{"formula": "HfIrO8Ru2", "sg": "C2/m, no. 12", "xc": "PET-OMat-S (machine-learned potential)", "remark": "without LO-TO splitting", "highest optical phonon frequency at Γ [cm⁻¹]": 727}
{"formula": "rutile TiO2", "sg": "P42/mnm", "case": "-1.5% biaxial strain in the (100) plane", "xc": "PET-MAD-S 1.6 (machine-learned potential)", "remark": "without LO-TO splitting", "highest optical phonon frequency at Γ [cm⁻¹]": 792, "experiment": "unstrained TiO2 (rutile, P42/mnm): highest zone-centre phonon 826 cm⁻¹ (single crystal, B2g mode)"}
{"formula": "InO2Ta", "sg": "P-6m2, no. 187", "xc": "SevenNet-0 (machine-learned potential)", "remark": "without LO-TO splitting", "highest optical phonon frequency at Γ [cm⁻¹]": 608}
{"formula": "zinc-blende TeZn", "xc": "PBE", "remark": "without LO-TO splitting", "highest optical phonon frequency at Γ [cm⁻¹]": 167, "experiment": "highest zone-centre phonon 177 cm⁻¹ (zinc blende, single crystal, 300 K, off-resonance Raman)"}
{"formula": "Li2O2Pd", "sg": "Immm, no. 71", "case": "biaxially strained by +3% in the (100) plane", "xc": "PET-OMat-S (machine-learned potential)", "remark": "without LO-TO splitting", "highest optical phonon frequency at Γ [cm⁻¹]": 523}
{"formula": "ordered MgS0.625Se0.375", "sg": "P3m1, no. 156", "xc": "r²SCAN", "remark": "without LO-TO splitting", "highest optical phonon frequency at Γ [cm⁻¹]": 415}
{"formula": "NiSi", "sg": "Pmmn, no. 59", "case": "-4.5% uniaxial deformation along [001], cell otherwise fixed", "xc": "r²SCAN", "remark": "without LO-TO splitting", "highest optical phonon frequency at Γ [cm⁻¹]": 511, "experiment": "NiSi (Pnma): highest zone-centre phonon 398 cm⁻¹ (film, Raman scattering at room temperature)"}
{"formula": "ordered Ge0.25Si0.75", "sg": "P-4m2, no. 115", "xc": "GFN1-xTB (tight binding)", "remark": "without LO-TO splitting", "highest optical phonon frequency at Γ [cm⁻¹]": 436, "experiment": "Ge0.25Si0.75 (diamond-type random alloy, Fd-3m): highest zone-centre phonon 502 cm⁻¹ (film, 300 K, Raman scattering)"}
{"formula": "Ag8SbAs3", "sg": "Amm2", "xc": "MACE-MPA-0 (machine-learned potential)", "remark": "without LO-TO splitting", "highest optical phonon frequency at Γ [cm⁻¹]": 146}
{"formula": "FeLiP", "sg": "P4/nmm, no. 129", "case": "[001] axis strained uniaxially by +3%", "xc": "PBEsol", "remark": "without LO-TO splitting", "highest optical phonon frequency at Γ [cm⁻¹]": 422}
{"formula": "ordered W0.5Mo0.5", "sg": "Cmme, no. 67", "case": "+1.6% biaxial (001) strain at constant perpendicular cell length", "xc": "PBEsol", "remark": "without LO-TO splitting", "highest optical phonon frequency at Γ [cm⁻¹]": 244}
{"formula": "NaCl-type BaTe", "xc": "PBEsol", "remark": "without LO-TO splitting", "highest optical phonon frequency at Γ [cm⁻¹]": 95}
{"formula": "ordered KHgP0.5Sb0.5", "sg": "P-6m2, no. 187", "xc": "PBEsol", "remark": "without LO-TO splitting", "highest optical phonon frequency at Γ [cm⁻¹]": 180}
{"formula": "wurtzite MgO", "case": "biaxially strained by -1% in the (10-10) plane", "xc": "PBE", "remark": "without LO-TO splitting", "highest optical phonon frequency at Γ [cm⁻¹]": 525, "experiment": "unstrained MgO (rocksalt, Fm-3m): highest zone-centre phonon 396 cm⁻¹ (single crystal, 300 K, infrared spectroscopic ellipsometry)"}
{"formula": "BiPt", "sg": "P6_3/mmc, no. 194", "case": "lattice fixed to that of MnBi", "xc": "PBEsol", "remark": "without LO-TO splitting", "highest optical phonon frequency at Γ [cm⁻¹]": 156}
{"formula": "Cd2HfO4", "sg": "Pbam, no. 55", "xc": "SevenNet-l3i5 (machine-learned potential)", "remark": "without LO-TO splitting", "highest optical phonon frequency at Γ [cm⁻¹]": 636}
{"formula": "LiO2V", "sg": "R-3m, no. 166", "case": "[0001] axis strained uniaxially by -2%", "xc": "PBEsol", "remark": "without LO-TO splitting", "highest optical phonon frequency at Γ [cm⁻¹]": 621}
{"formula": "Li2TaAsO6", "sg": "R-3", "xc": "PET-OMAD-S (machine-learned potential)", "remark": "without LO-TO splitting", "highest optical phonon frequency at Γ [cm⁻¹]": 861}
{"formula": "Hg4ZnS5", "sg": "R3m", "xc": "PET-MAD-S 1.6 (machine-learned potential)", "remark": "without LO-TO splitting", "highest optical phonon frequency at Γ [cm⁻¹]": 317}
{"formula": "ordered In0.5Ga0.5S0.5Se0.5", "sg": "Pm, no. 6", "xc": "SevenNet-l3i5+D3(BJ) (machine-learned potential)", "remark": "without LO-TO splitting", "highest optical phonon frequency at Γ [cm⁻¹]": 302}
{"formula": "ordered W0.5Mo0.5STe", "sg": "P-6m2, no. 187", "case": "[0001] axis strained uniaxially by +1%", "xc": "PBE+D3(BJ)", "remark": "without LO-TO splitting", "highest optical phonon frequency at Γ [cm⁻¹]": 432}
{"formula": "ordered Al0.5Ga0.5CuO2", "sg": "P-3m1, no. 164", "xc": "PBEsol", "remark": "without LO-TO splitting", "highest optical phonon frequency at Γ [cm⁻¹]": 775}
{"formula": "AgF2H", "sg": "R-3m, no. 166", "case": "lattice fixed to that of NaHF2", "xc": "PBE", "remark": "without LO-TO splitting", "highest optical phonon frequency at Γ [cm⁻¹]": 1735}
{"formula": "HfTiO4", "sg": "P-4m2", "case": "on the lattice of HfZrO4", "xc": "MACE-MPA-0 (machine-learned potential)", "remark": "without LO-TO splitting", "highest optical phonon frequency at Γ [cm⁻¹]": 606}
{"formula": "MnTe2", "sg": "Fd-3m, no. 227", "xc": "PET-OMat-S (machine-learned potential)", "remark": "without LO-TO splitting", "highest optical phonon frequency at Γ [cm⁻¹]": 226, "experiment": "MnTe2 (Pa-3): highest zone-centre phonon 183 cm⁻¹ (single crystal, polarised Raman scattering)"}
{"formula": "FeLaSi", "sg": "P4/nmm, no. 129", "case": "[110] axis strained uniaxially by +1%", "xc": "PBEsol", "remark": "without LO-TO splitting", "highest optical phonon frequency at Γ [cm⁻¹]": 384}
{"formula": "ordered Sn0.25Ge0.75", "sg": "P-4m2, no. 115", "case": "biaxially strained by +2% in the (100) plane", "xc": "r²SCAN", "remark": "without LO-TO splitting", "highest optical phonon frequency at Γ [cm⁻¹]": 254}
{"formula": "ordered W0.75Mo0.25O3", "sg": "P4, no. 75", "case": "biaxially strained by -2% in the (001) plane", "xc": "PET-OMAD-S (machine-learned potential)", "remark": "without LO-TO splitting", "highest optical phonon frequency at Γ [cm⁻¹]": 1049}
{"formula": "CN4Nb3Ta2", "sg": "Cm, no. 8", "xc": "PET-MAD-S 1.6 (machine-learned potential)", "remark": "without LO-TO splitting", "highest optical phonon frequency at Γ [cm⁻¹]": 666}
{"formula": "As3GaIn2", "sg": "I-4m2, no. 119", "xc": "PET-OMAD-S (machine-learned potential)", "remark": "without LO-TO splitting", "highest optical phonon frequency at Γ [cm⁻¹]": 235}
{"formula": "BaSnZr2O6", "sg": "I-42m", "xc": "MACE-MPA-0 (machine-learned potential)", "remark": "without LO-TO splitting", "highest optical phonon frequency at Γ [cm⁻¹]": 744}
{"formula": "InGaSe2", "sg": "P-3m1", "case": "+2.4% biaxial strain in the (0001) plane", "xc": "PET-OMAD-S+D3(BJ) (machine-learned potential)", "remark": "without LO-TO splitting", "highest optical phonon frequency at Γ [cm⁻¹]": 259}